Within r²SCAN, CuSiPS in No. 160 (lattice fixed to that of CuSiAsS) is found to have a mean distance to the nearest neighbour of 2.193 Å and a mean distance from the P site to its 4 nearest neighbours of 2.347 Å.
Within MACE-MPA-0 (machine-learned potential), Mg6Zr2NbPb3 in No. 12 is found to have a lowest optical phonon at the zone centre (negative if imaginary) of 58.18 cm⁻¹.
Within optB88-vdW, InAlZn2 in P4/mmm is found to have a calculated band gap of 0.0 eV.
TiSi3C4 in No. 38 was studied in GFN1-xTB (tight binding) (remark: doubtful), where its hole mass (harmonic mean over directions) equals 3.480 m_e.
Within GGA-PBEsol, Mg2ZnO3 in C2/m is found to have a lowest optical phonon at the zone centre (negative if imaginary) of 153.2 cm⁻¹, a mean lattice thermal conductivity at 300 K of 12.26 W/(m K) and a mean lattice thermal conductivity at 300 K with a single isotope of each element of 12.53 W/(m K).
AcCuTeO6 in No. 149 (sheared by +1.2% between the [11-20] and [0001] axes) was studied in mBEEF, where its largest spin moment on one atom equals 0.991 μB.
SiGe in P3m1 (+4.5% biaxial strain in the (0001) plane) was studied in rVV10+SOC (remark: without LO-TO splitting), where its top optical phonon equals 369 cm-1. When Si0.5Ge0.5 (diamond-type random alloy, Fd-3m) is measured, the highest zone-centre phonon is 490 cm⁻¹ (film, 300 K, Raman scattering).
RbKBaSrI6 in R3 was studied in GGA-PBEsol, where its bulk modulus equals 13 GPa.
LaZrCo2Ge2 in P-3m1 was studied in GGA-PBEsol, where its volume equals 18 Å³/atom.
Within HSE, La2PtSi3 in No. 5 is found to have a volume of 22 Å³/atom.
Within MACE-MPA-0 (machine-learned potential), Sr5CaSn2O2 in No. 139 is found to have an energy of formation of -1.6 eV/atom.
Within GFN1-xTB (tight binding), Ge3Si6C in No. 8 is found to have a volume of 20 Å³/atom.
SrLi2 in P6/mmm was studied in GGA-PBEsol, where its density equals 1.722 g/cm³, its mean distance to the nearest neighbour equals 3.231 Å, its lattice constant a equals 5.225 Å, its lattice constant c equals 4.140 Å and its mean distance from the Li site to its 3 nearest neighbours equals 3.017 Å.
CdSiAs2 in P-4m2 was studied in HSE (remark: doubtful), where its calculated band gap equals 0.3 eV. As measured, CdSiAs2 (chalcopyrite, I-42d) has a band gap of 1.55 eV (298 K, direct).
β-SrGeP2O8 (-0.5% [010] uniaxial strain) was studied in GGA-PBEsol (remark: without LO-TO splitting), where its top optical phonon equals 1181 cm-1.
NaCaAsO4 in No. 82 was studied in HSE06+BSE, where its binding energy of the lowest direct exciton equals 1.658 eV, its energy of the lowest bright exciton equals 5.121 eV and its refractive index at 589 nm with excitons equals 1.665.